Ba3MgTa2O9 in P-3m1
functional: r2SCAN0
remark: of the electrons alone, at long wavelengths
refractive index: 1.97
birefringence: 0.0195

zircon-type bismuth vanadium tetraoxide
functional: BLYP
lattice constant a: 7.471 Å
lattice constant c: 6.545 Å
expt.: a = 7.303, c = 6.584 Å (diffraction)

alpha-manganese monoarsenide
functional: PBE+D3
volume: 15.0 Å³ per atom
expt.: MnAs (Pnma): volume 16.73 Å³/atom (diffraction)

CdSmCsSe₃ in No. 63
functional: DFT (PBEsol)
volume: 31.4 Å³ per atom
expt.: volume 31.66 Å³/atom (153 K, diffraction)

PtZr in No. 63
functional: SCAN
energy of formation: -1.40 eV per atom
expt.: formation enthalpy -0.99 eV/atom

Cs2CuNbSe4 in Fddd
functional: DFT (PBEsol)
lattice constant a: 5.719 Å
lattice constant b: 14.459 Å
lattice constant c: 25.162 Å
expt.: a = 5.804, b = 14.486, c = 25.418 Å (293 K, diffraction, on the paper's own axes)

Bi₂Ge₃O₉ in No. 176
functional: r2SCAN+D4
energy of formation: -1.69 eV per atom

KV4O10 in Cmcm
functional: RPBE
remark: it relaxed far from the starting structure
spin moment of V: 0.18 μB

lanthanum dititanate in No. 4, on the r2SCAN structure
functional: PBE0
theoretical least direct gap: 5.25 eV
expt.: band gap 3.8 eV (monoclinic perovskite)

TaPbSe₂ in No. 187
functional: optB86b-vdW
net moment: 0.00 μB per atom

Cs₂W₃O₁₂Te in No. 173
functional: HSEsol
remark: of the electrons alone, at long wavelengths
refractive index: 1.98
birefringence: 0.129

caesium nitrate-II
functional: PET-OMat (a learned potential that was trained on PBE), at its own relaxed structure and not DFT's
volume: 19.0 Å³ per atom
expt.: volume 17.70 Å³/atom (diffraction)